{"compound": "MoRu₃", "space_group": "P4/mmm, No. 123", "system": "in the unit cell of W₃Mo", "method": "DFT-PBE", "density of states within about 0.2 eV of the Fermi energy [states/eV per atom]": 1.870, "near-EF spin polarization [%]": -3.51, "maximum site-projected spin moment [μB]": 0.528}
{"compound": "cubic BiLi₃", "method": "GLLB-SC", "computed minimum direct energy gap [eV]": 1.896}
{"compound": "hexagonal close-packed La", "system": "under biaxial strain of -0.75% in the (10-10) plane", "experiment": "unstrained La (Fm-3m): volume 37.30 Å³/atom (diffraction)", "method": "PET-MAD-S 1.6 (machine-learned potential)", "volume per atom [Å3/atom]": 36.4}
{"compound": "antifluorite Li₂Se", "space_group": "Fm-3m, No. 225", "system": "under biaxial strain of -1% in the (111) plane", "experiment": "unstrained Li2Se (Fm-3m): volume 18.05 Å³/atom (diffraction)", "method": "DFT-PBEsol", "volume per atom [Å3/atom]": 17.3}
{"compound": "Cd₂SeTe₂Zn", "space_group": "I-4m2, No. 119", "method": "DFT-PBE", "electron effective mass m* [m_0]": 0.06}
{"compound": "alpha-GeTe", "space_group": "R3m, No. 160", "system": "under 4.5 GPa", "experiment": "GeTe (distorted rock salt, R3m) at ambient pressure: band gap 0.6 eV", "method": "B3LYP", "remark": "doubtful: the step to a band edge, which was taken from another method's bands, may not hold here", "computed electronic band gap [eV]": 0.74}
{"compound": "TaTiC2", "space_group": "P4/mmm", "system": "1 + 1 superlattice", "method": "DFT-PBEsol", "ρλ along the c-axis [10⁻¹⁶ Ω m²]": 9.314}
{"compound": "iron pyrite (FeS₂)", "system": "under 10 GPa", "method": "DFT-PBE", "electron effective mass m* [m_0]": 0.34}
{"compound": "CNV₂", "space_group": "P3m1, No. 156", "system": "in the unit cell of Nb₂CN", "method": "DFT-PBEsol", "mean distance to the closest neighbouring atom [Å]": 2.031, "avg. NN distance at the V site (4 neighbors) [Å]": 2.058}
{"compound": "hcp Mg", "space_group": "P6₃/mmc, No. 194", "experiment": "volume 23.24 Å³/atom (diffraction)", "method": "DFT-PBEsol", "volume per atom [Å3/atom]": 22.5}
{"compound": "HfMoSi₄", "space_group": "P4/mmm, No. 123", "method": "MACE-MPA-0 (machine-learned potential)", "bulk elastic modulus [GPa]": 179}
{"compound": "zinc-blende AsGa", "system": "under 4 GPa", "experiment": "AsGa (F-43m) at ambient pressure: longitudinal speed of sound 5150 m/s, transverse speed of sound 3.35 km/s (single crystal, 300 K, piezoelectrically active shear mode); AsGa (zincblende, F-43m) at ambient pressure: Debye temperature 355 K", "method": "PET-OMAD-S (machine-learned potential)", "isotropic aggregate VP [km s⁻¹]": 4.908, "vt (polycrystal) [km s⁻¹]": 2.629, "Debye temperature ΘD from the average sound velocity [K]": 314.3}
{"compound": "As₂BGa", "space_group": "R3m, No. 160", "system": "-1.5% axial strain in the [0001] direction", "method": "DFT-PBEsol", "a-axis length [Å]": 3.702, "c [Å]": 18.20, "density [g/cm³]": 5.311, "mean distance to the closest neighbouring atom [Å]": 2.168, "minimum distance from B to its nearest neighbors [Å]": 2.048, "distance from B to its farthest first-shell neighbor [Å]": 2.225}
{"compound": "BeHgS2", "space_group": "P3m1", "method": "hybrid DFT (HSE06)", "computed minimum direct energy gap [eV]": 1.816}
{"compound": "Ag₇Li", "space_group": "Fm-3m, No. 225", "method": "DFT (r2SCAN)", "volume per atom [Å3/atom]": 17.0}
{"compound": "zinc-blende CdTe", "space_group": "F-43m, No. 216", "experiment": "a = 6.483 Å (300 K), density 5.86 g/cm³ (cubic)", "method": "DFT-PBEsol", "a-axis length [Å]": 6.492, "density [g/cm³]": 5.825, "mean distance to the closest neighbouring atom [Å]": 2.811, "minimum distance from Cd to its nearest neighbors [Å]": 2.811, "distance from Cd to its farthest first-shell neighbor [Å]": 2.811}
{"compound": "AuInPd₂", "space_group": "P3m1, No. 156", "method": "DFT (r2SCAN)", "E_form [eV per atom]": -0.09}
{"compound": "Co₂RhW", "space_group": "P4/mmm, No. 123", "method": "MACE-MPA-0 (machine-learned potential)", "lowest optical phonon frequency at Γ (imaginary shown as negative) [cm⁻¹]": 115.1}
{"compound": "AlCuRu", "space_group": "F-43m, No. 216", "method": "PET-OMAD-S (machine-learned potential)", "remark": "without LO-TO splitting", "ω_max(Γ) [cm⁻¹]": 292}
{"compound": "purple gold (Al₂Au)", "system": "under biaxial strain of +0.8% in the (110) plane", "method": "PET-OMat-S (machine-learned potential)", "remark": "without LO-TO splitting", "ω_max(Γ) [cm⁻¹]": 234}
{"compound": "InN₂Sc", "space_group": "P-4m2, No. 115", "system": "under biaxial strain of -2% in the (001) plane", "method": "DFT (LDA)", "strain energy [meV atom⁻¹]": 5.301, "average of the two in-plane principal stresses (tension taken as positive) [GPa]": -3.002}
{"compound": "GaIn₃N₄", "space_group": "P-4m2, No. 115", "method": "PET-OMAD-S (machine-learned potential)", "elastic stiffness coefficient c44 [GPa]": 80.42, "νH": 0.320, "hardness (Vickers, empirical estimate) [GPa]": 8.679, "isotropic aggregate VP [km s⁻¹]": 5.657, "vt (polycrystal) [km s⁻¹]": 2.913, "Debye temperature ΘD from the average sound velocity [K]": 399.1}
{"compound": "rock-salt CaO", "space_group": "Fm-3m, No. 225", "system": "under 5 GPa", "experiment": "CaO (Fm-3m) at ambient pressure: band gap 7.0 eV", "method": "PBE0", "computed electronic band gap [eV]": 6.45}
{"compound": "Al₂TiW", "space_group": "P4/mmm, No. 123", "method": "DFT-PBE", "volume per atom [Å3/atom]": 15.7}